Calculated properties

Measurements on LiNiPO4 (Pnma) find a = 10.032, b = 5.854, c = 4.677 Å (olivine, single crystal, 300 K, Pnma setting, diffraction, on the paper's own axes). revPBE predicts that olivine lithium nickel phosphate has a lattice constant a of 10.220 Å, a lattice constant b of 5.997 Å and a lattice constant c of 4.769 Å. When CrF2 (P21/c) is measured, a = 3.513, b = 4.713, c = 5.565 Å (293 K, powder XRD, on the paper's own axes). vdW-DF-cx gives CrF2 (chromium difluoride) (space group P21/c) a lattice constant a of 3.603 Å, a lattice constant b of 4.652 Å, a lattice constant c of 5.493 Å and a cell angle β of 120.62 degrees. As measured, AgI (P63mc) has a = 4.589, c = 7.509 Å (hexagonal). HSE06 hybrid DFT predicts that wurtzite silver(I) iodide has a lattice constant a of 4.684 Å and a lattice constant c of 7.644 Å. Measurements on LaRu2 (Fd-3m) find a = 7.704 Å (powder, 293 K, X-ray diffraction). DFT-LDA predicts that C15 LaRu2 (space group Fd-3m) has a lattice constant a of 7.543 Å. In the lab, CaZn2N2 (P-3m1) shows a = 3.464, c = 6.01 Å (powder X-ray diffraction). revPBE predicts that CaZn2N2 (space group P-3m1) has a lattice constant a of 3.498 Å and a lattice constant c of 6.099 Å. When KOs2O6 (Fd-3m) is measured, a = 10.099 Å (β-pyrochlore). r2SCAN+D3 gives pyrochlore KOs2O6 a lattice constant a of 10.066 Å. When ZnO (P63mc) is measured, a = 3.249, c = 5.207 Å (wurtzite, 300 K). optB88-vdW gives wurtzite ZnO (space group P63mc) a lattice constant a of 3.262 Å and a lattice constant c of 5.278 Å. In the lab, MgI2 (P-3m1) shows a = 4.154, c = 6.862 Å (150 K, diffraction). r2SCAN meta-GGA predicts that CdI2-type magnesium diiodide (space group P-3m1) has a lattice constant a of 4.187 Å and a lattice constant c of 7.176 Å. As measured, NaBO2 (R-3c) has a = 11.925, c = 6.439 Å (X-ray diffraction). r2SCAN meta-GGA gives NaBO2 (sodium metaborate) (space group R-3c) a lattice constant a of 11.832 Å and a lattice constant c of 6.339 Å. Experimentally, P4O10 (R3c) has a = 10.229, c = 13.526 Å (diffraction). optB86b-vdW predicts that hexagonal P4O10 (space group R3c) has a lattice constant a of 10.040 Å and a lattice constant c of 13.551 Å. In the lab, CrCl3 (C2/m) shows a = 5.967, b = 10.332, c = 6.131 Å (single crystal, 293 K, single-crystal X-ray diffraction, on the paper's own axes). rVV10 gives CrCl3 (space group C2/m) a lattice constant a of 5.983 Å, a lattice constant b of 10.352 Å, a lattice constant c of 6.066 Å and a cell angle β of 108.65 degrees. As measured, PrB6 (Pm-3m) has a = 4.129 Å (CaB6 type). r2SCAN-L gives PrB6 (space group Pm-3m) a lattice constant a of 4.139 Å. As measured, LiNO3 (R-3c) has a = 4.692, c = 15.22 Å. LAK predicts that LiNO3 (lithium nitrate) (space group R-3c) has a lattice constant a of 4.673 Å and a lattice constant c of 14.933 Å. In the lab, GdFeO3 (Pnma) shows a = 5.609, b = 7.669, c = 5.349 Å (diffraction, on the paper's own axes). HSE06+D3 predicts that gadolinium ferrite perovskite has a lattice constant a of 5.570 Å, a lattice constant b of 7.608 Å and a lattice constant c of 5.303 Å. Experiment gives Na2S2 (P63/mmc) a = 4.494, c = 10.228 Å (X-ray rotation and powder photographs). r2SCAN meta-GGA gives beta-disodium disulfide a lattice constant a of 4.445 Å and a lattice constant c of 10.195 Å. Experiment gives TlMnCl3 (Pm-3m) a = 5.025 Å (G0, cubic perovskite, 297 K). vdW-DF-cx predicts that cubic perovskite thallium manganese trichloride (space group Pm-3m) has a lattice constant a of 4.942 Å. When NdFeO3 (Pnma) is measured, a = 5.59, b = 7.76, c = 5.45 Å (orthorhombic perovskite, 300 K, Pnma setting, neutron powder diffraction, on the paper's own axes). BEEF-vdW predicts that NdFeO3 (neodymium ferrite) (space group Pnma) has a lattice constant a of 5.716 Å, a lattice constant b of 7.837 Å and a lattice constant c of 5.488 Å. Measurements on Li2O (Fm-3m) find a = 4.628 Å (antifluorite). vdW-DF-cx gives antifluorite lithia a lattice constant a of 4.626 Å. Measurements on ZrSi (Pnma) find a = 6.993, b = 3.784, c = 5.3 Å (powder, Debye-Scherrer XRD, on the paper's own axes). DFT (PBEsol) predicts that alpha-zirconium monosilicide (space group Pnma) has a lattice constant a of 6.949 Å and a lattice constant c of 5.280 Å. SCAN gives CsBa2SnS4Cl (space group P21/c) a lattice constant a of 10.027 Å, a lattice constant b of 8.885 Å, a lattice constant c of 12.645 Å and a cell angle β of 90.90 degrees. As measured, LiCaAlF6 (P-31c) has a = 5, c = 9.65 Å (single crystal). vdW-DF-cx gives LiCaAlF6 (lithium calcium hexafluoroaluminate) (space group P-31c) a lattice constant a of 5.039 Å and a lattice constant c of 9.652 Å. Experiment gives YAsO4 (I41/amd) a = 7.046, c = 6.289 Å (single crystal, single-crystal X-ray diffraction). MS2 predicts that zircon-type yttrium orthoarsenate has a lattice constant a of 7.066 Å and a lattice constant c of 6.289 Å. In experiments on Y5Sn3 (P63/mcm), a = 8.902, c = 6.536 Å (hexagonal, hP16). BEEF-vdW gives Y5Sn3 (space group P63/mcm) a lattice constant a of 8.990 Å and a lattice constant c of 6.569 Å. In experiments on HoPt3 (Pm-3m), a = 4.064 Å (X-ray powder diffraction). B3LYP predicts that HoPt3 (space group Pm-3m) has a lattice constant a of 4.147 Å. When SrWO4 (I41/a) is measured, a = 5.417, c = 11.951 Å (scheelite). BLYP gives scheelite-type strontium tungsten oxide a lattice constant a of 5.548 Å and a lattice constant c of 12.303 Å. When Li2Se (Fm-3m) is measured, a = 6.017 Å (antifluorite). B3LYP gives antifluorite dilithium selenide (space group Fm-3m) a lattice constant a of 6.026 Å. r2SCAN meta-GGA gives Na2In2SiS6 (space group Cc) a lattice constant a of 11.983 Å, a lattice constant b of 7.900 Å, a lattice constant c of 12.316 Å and a cell angle β of 108.23 degrees. r2SCAN0 gives BaSm2Ti4O12 (space group Pm) a lattice constant a of 12.112 Å, a lattice constant b of 7.576 Å, a lattice constant c of 22.334 Å and a cell angle β of 90.39 degrees. Measurements on PdS2 (Pbca) find a = 5.46, b = 5.541, c = 7.531 Å (powder, on the paper's own axes). HSE06+D3 predicts that orthorhombic palladium disulfide (space group Pbca) has a lattice constant a of 5.420 Å, a lattice constant b of 5.497 Å and a lattice constant c of 7.392 Å. revPBE+D3 gives D-type erbium sesquisulfide a lattice constant a of 10.008 Å, a lattice constant b of 3.919 Å, a lattice constant c of 17.286 Å and a cell angle β of 98.70 degrees. Experiment gives CeRhAs (Pnma) a = 7.535, b = 4.308, c = 7.365 Å (on the paper's own axes). DFT (PBEsol) predicts that CeRhAs (space group Pnma) has a lattice constant a of 7.326 Å, a lattice constant b of 4.337 Å and a lattice constant c of 7.260 Å. In experiments on Ru (P63/mmc), a = 2.706 Å (close-packed hexagonal, 298 K). revPBE+D3 gives Ru (ruthenium metal) a lattice constant a of 2.688 Å and a lattice constant c of 4.247 Å.